[r2SCAN meta-GGA] NbS2Br2 (space group C2/m, monoclinic): electron density-of-states effective mass = 1.52 m_e, electron effective mass in the lightest direction = 0.84 m_e, largest principal value of the conduction-band effective mass tensor = 3.60 m_e, vertical energy gap from the conduction band edge to the next band up = 0.65 eV, m*_DOS,h = 4.73 m_e, mh* along the lightest direction = 1.32 m_e
[r2SCAN meta-GGA] InGaTeO6 (space group P312, trigonal): electron density-of-states effective mass = 0.25 m_e, electron effective mass in the lightest direction = 0.25 m_e, largest principal value of the conduction-band effective mass tensor = 0.265 m_e, vertical energy gap from the conduction band edge to the next band up = 4.82 eV, m*_DOS,h = 17.185 m_e, mh* along the lightest direction = 1.884 m_e
[r2SCAN meta-GGA] CsTaS3 (space group P6_3mc, hexagonal): electron density-of-states effective mass = 1.98 m_e, electron effective mass in the lightest direction = 1.28 m_e, largest principal value of the conduction-band effective mass tensor = 2.25 m_e, vertical energy gap from the conduction band edge to the next band up = 1.35 eV, m*_DOS,h = 1.34 m_e, mh* along the lightest direction = 1.35 m_e
[r2SCAN+D4] LiCu5I6 (space group P3m1, trigonal): electron density-of-states effective mass = 0.26 m_e, minimum energy separation to the next conduction band for states near the CBM = 0.50 eV, electron effective mass in the lightest direction = 0.24 m_e, largest principal value of the conduction-band effective mass tensor = 0.28 m_e, vertical energy gap from the conduction band edge to the next band up = 0.81 eV, m*_DOS,h = 4.00 m_e
[r2SCAN meta-GGA] stishovite (SiO2) (space group P42/mnm): electron density-of-states effective mass = 0.45 m_e, electron effective mass in the lightest direction = 0.39 m_e, largest principal value of the conduction-band effective mass tensor = 0.50 m_e, vertical energy gap from the conduction band edge to the next band up = 1.16 eV, m*_DOS,h = 1.30 m_e, mh* along the lightest direction = 1.14 m_e [experiment: SiO2 (amorphous): electron mass 0.5 m_e (film, tunnelling effective mass, thermally grown thin oxide, Fowler-Nordheim tunnelling)]
[r2SCAN meta-GGA] LiBiOBr2 (space group P4/nmm): electron density-of-states effective mass = 0.74 m_e, electron effective mass in the lightest direction = 0.26 m_e, largest principal value of the conduction-band effective mass tensor = 46.98 m_e, vertical energy gap from the conduction band edge to the next band up = 0.69 eV, m*_DOS,h = 5.00 m_e, mh* along the lightest direction = 1.42 m_e
[r2SCAN+rVV10] AgIn2Te3I (space group P1, triclinic): electron density-of-states effective mass = 0.19 m_e, electron effective mass in the lightest direction = 0.15 m_e, largest principal value of the conduction-band effective mass tensor = 0.29 m_e, vertical energy gap from the conduction band edge to the next band up = 0.78 eV, m*_DOS,h = 1.28 m_e, mh* along the lightest direction = 0.25 m_e
[r2SCAN meta-GGA] Sr-hardystonite (Sr2ZnSi2O7): electron density-of-states effective mass = 0.45 m_e, electron effective mass in the lightest direction = 0.44 m_e, largest principal value of the conduction-band effective mass tensor = 0.50 m_e, vertical energy gap from the conduction band edge to the next band up = 2.00 eV, m*_DOS,h = 2.80 m_e, mh* along the lightest direction = 1.93 m_e
[r2SCAN+D4] LiCuWSe4 (space group I222, orthorhombic): electron density-of-states effective mass = 1.05 m_e, minimum energy separation to the next conduction band for states near the CBM = 0.41 eV, electron effective mass in the lightest direction = 0.80 m_e, largest principal value of the conduction-band effective mass tensor = 1.66 m_e, vertical energy gap from the conduction band edge to the next band up = 0.46 eV, m*_DOS,h = 5.20 m_e
[r2SCAN meta-GGA] HgSb2O6 (space group P-31m, trigonal): electron density-of-states effective mass = 0.22 m_e, electron effective mass in the lightest direction = 0.21 m_e, largest principal value of the conduction-band effective mass tensor = 0.23 m_e, vertical energy gap from the conduction band edge to the next band up = 4.96 eV, m*_DOS,h = 7.25 m_e, mh* along the lightest direction = 0.90 m_e
[r2SCAN+rVV10] Ag2TeBr6 (space group P-31m, trigonal): electron density-of-states effective mass = 2.14 m_e, electron effective mass in the lightest direction = 0.74 m_e, largest principal value of the conduction-band effective mass tensor = 1.06 m_e, vertical energy gap from the conduction band edge to the next band up = 0.11 eV, m*_DOS,h = 9.29 m_e, mh* along the lightest direction = 2.54 m_e
[r2SCAN+rVV10] ordered BiBr1.5Cl1.5 (space group R32, rhombohedral): electron density-of-states effective mass = 1.17 m_e, electron effective mass in the lightest direction = 0.51 m_e, largest principal value of the conduction-band effective mass tensor = 0.51 m_e, vertical energy gap from the conduction band edge to the next band up = 0.77 eV, m*_DOS,h = 0.40 m_e, mh* along the lightest direction = 0.42 m_e
[r2SCAN+rVV10] CaInBr3 (space group Cmcm): electron density-of-states effective mass = 0.50 m_e, electron effective mass in the lightest direction = 0.45 m_e, largest principal value of the conduction-band effective mass tensor = 0.62 m_e, vertical energy gap from the conduction band edge to the next band up = 0.92 eV, m*_DOS,h = 1.58 m_e, mh* along the lightest direction = 1.16 m_e
[r2SCAN+rVV10] SrThN2 (space group R-3m, rhombohedral): electron density-of-states effective mass = 1.10 m_e, electron effective mass in the lightest direction = 0.43 m_e, largest principal value of the conduction-band effective mass tensor = 0.46 m_e, vertical energy gap from the conduction band edge to the next band up = 3.14 eV, m*_DOS,h = 2.61 m_e, mh* along the lightest direction = 0.80 m_e
[r2SCAN+D4] GeSe (space group Pnma, orthorhombic): electron density-of-states effective mass = 0.57 m_e, minimum energy separation to the next conduction band for states near the CBM = 1.04 eV, electron effective mass in the lightest direction = 0.11 m_e, largest principal value of the conduction-band effective mass tensor = 1.57 m_e, vertical energy gap from the conduction band edge to the next band up = 1.35 eV, m*_DOS,h = 1.00 m_e
[r2SCAN meta-GGA] SrMn2N2 (space group P-3m1, trigonal): electron density-of-states effective mass = 3.33 m_e, electron effective mass in the lightest direction = 0.82 m_e, largest principal value of the conduction-band effective mass tensor = 1.29 m_e, vertical energy gap from the conduction band edge to the next band up = 1.56 eV, m*_DOS,h = 1.51 m_e, mh* along the lightest direction = 0.55 m_e
[r2SCAN meta-GGA] PbSn2GeS4 (space group R3m, rhombohedral): electron density-of-states effective mass = 0.86 m_e, electron effective mass in the lightest direction = 0.28 m_e, largest principal value of the conduction-band effective mass tensor = 0.30 m_e, vertical energy gap from the conduction band edge to the next band up = 1.21 eV, m*_DOS,h = 0.47 m_e, mh* along the lightest direction = 0.17 m_e
[r2SCAN meta-GGA] ilmenite-type ZnGeO3: electron density-of-states effective mass = 0.26 m_e, electron effective mass in the lightest direction = 0.26 m_e, largest principal value of the conduction-band effective mass tensor = 0.27 m_e, vertical energy gap from the conduction band edge to the next band up = 3.75 eV, m*_DOS,h = 10.89 m_e, mh* along the lightest direction = 1.82 m_e
[r2SCAN+rVV10] NbHTe2 (space group R3m, rhombohedral): electron density-of-states effective mass = 1.65 m_e, electron effective mass in the lightest direction = 0.50 m_e, largest principal value of the conduction-band effective mass tensor = 0.50 m_e, vertical energy gap from the conduction band edge to the next band up = 1.12 eV, m*_DOS,h = 1.92 m_e, mh* along the lightest direction = 0.46 m_e
[r2SCAN+rVV10] AuCrTeSe (space group R3m, rhombohedral): electron density-of-states effective mass = 2.26 m_e, electron effective mass in the lightest direction = 0.69 m_e, largest principal value of the conduction-band effective mass tensor = 0.71 m_e, vertical energy gap from the conduction band edge to the next band up = 0.98 eV, m*_DOS,h = 0.67 m_e, mh* along the lightest direction = 0.37 m_e
[r2SCAN meta-GGA] KTlSe (space group Pnma, orthorhombic): electron density-of-states effective mass = 1.87 m_e, electron effective mass in the lightest direction = 0.49 m_e, largest principal value of the conduction-band effective mass tensor = 1.31 m_e, vertical energy gap from the conduction band edge to the next band up = 0.71 eV, m*_DOS,h = 0.72 m_e, mh* along the lightest direction = 0.43 m_e
[r2SCAN meta-GGA] GaSe (space group P-6m2): electron density-of-states effective mass = 0.14 m_e, electron effective mass in the lightest direction = 0.14 m_e, largest principal value of the conduction-band effective mass tensor = 0.15 m_e, vertical energy gap from the conduction band edge to the next band up = 0.95 eV, m*_DOS,h = 0.61 m_e, mh* along the lightest direction = 0.14 m_e [experiment: hole mass 1.1 m_e (epsilon (AB stacking), in the basal plane, 85 K, ARPES); GaSe (phase not stated): electron mass 1.6 m_e (along c)]
[r2SCAN meta-GGA] MnSb2O4 (space group P42/mbc): electron density-of-states effective mass = 2.19 m_e, electron effective mass in the lightest direction = 1.21 m_e, largest principal value of the conduction-band effective mass tensor = 2.17 m_e, vertical energy gap from the conduction band edge to the next band up = 0.05 eV, m*_DOS,h = 12.60 m_e, mh* along the lightest direction = 1.72 m_e
[r2SCAN meta-GGA] Li2Be2SiTe5 (space group Imm2, orthorhombic): electron density-of-states effective mass = 2.09 m_e, electron effective mass in the lightest direction = 0.13 m_e, largest principal value of the conduction-band effective mass tensor = 16.16 m_e, vertical energy gap from the conduction band edge to the next band up = 1.84 eV, m*_DOS,h = 1.03 m_e, mh* along the lightest direction = 0.23 m_e
[r2SCAN+rVV10] NbS2Cl2 (space group Cm): electron density-of-states effective mass = 2.36 m_e, electron effective mass in the lightest direction = 0.33 m_e, largest principal value of the conduction-band effective mass tensor = 39.65 m_e, vertical energy gap from the conduction band edge to the next band up = 0.45 eV, m*_DOS,h = 12.12 m_e, mh* along the lightest direction = 3.22 m_e
[r2SCAN+rVV10] AgIn2PS2 (space group I-4m2, tetragonal): electron density-of-states effective mass = 0.11 m_e, electron effective mass in the lightest direction = 0.11 m_e, largest principal value of the conduction-band effective mass tensor = 0.14 m_e, vertical energy gap from the conduction band edge to the next band up = 1.87 eV, m*_DOS,h = 1.55 m_e, mh* along the lightest direction = 0.68 m_e
[r2SCAN+rVV10] Cu2ZnSnS4 (space group I-4): electron density-of-states effective mass = 0.13 m_e, electron effective mass in the lightest direction = 0.14 m_e, largest principal value of the conduction-band effective mass tensor = 0.14 m_e, vertical energy gap from the conduction band edge to the next band up = 1.60 eV, m*_DOS,h = 1.09 m_e, mh* along the lightest direction = 0.75 m_e
[r2SCAN+rVV10] IrSBr (space group Pmmn, orthorhombic): electron density-of-states effective mass = 2.20 m_e, electron effective mass in the lightest direction = 0.07 m_e, largest principal value of the conduction-band effective mass tensor = 15.34 m_e, vertical energy gap from the conduction band edge to the next band up = 0.34 eV, m*_DOS,h = 0.43 m_e, mh* along the lightest direction = 0.07 m_e
[r2SCAN meta-GGA] Sr2Mg2AgP3 (space group P63/mmc): electron density-of-states effective mass = 1.239 m_e, electron effective mass in the lightest direction = 0.32 m_e, largest principal value of the conduction-band effective mass tensor = 1.16 m_e, vertical energy gap from the conduction band edge to the next band up = 0.16 eV, m*_DOS,h = 1.054 m_e, mh* along the lightest direction = 0.245 m_e
[r2SCAN+D4] AlSi3C3N (space group C222_1, orthorhombic): electron density-of-states effective mass = 0.51 m_e, minimum energy separation to the next conduction band for states near the CBM = 0.00 eV, electron effective mass in the lightest direction = 0.30 m_e, largest principal value of the conduction-band effective mass tensor = 0.37 m_e, vertical energy gap from the conduction band edge to the next band up = 0.00 eV, m*_DOS,h = 2.56 m_e
[r2SCAN+rVV10] BaCuP (space group P213): electron density-of-states effective mass = 2.68 m_e, electron effective mass in the lightest direction = 0.61 m_e, largest principal value of the conduction-band effective mass tensor = 0.61 m_e, vertical energy gap from the conduction band edge to the next band up = 0.07 eV, m*_DOS,h = 5.81 m_e, mh* along the lightest direction = 1.18 m_e
[r2SCAN+D4] LuHS (space group P-6m2, hexagonal): electron density-of-states effective mass = 0.31 m_e, minimum energy separation to the next conduction band for states near the CBM = 2.24 eV, electron effective mass in the lightest direction = 0.24 m_e, largest principal value of the conduction-band effective mass tensor = 0.55 m_e, vertical energy gap from the conduction band edge to the next band up = 2.74 eV, m*_DOS,h = 0.29 m_e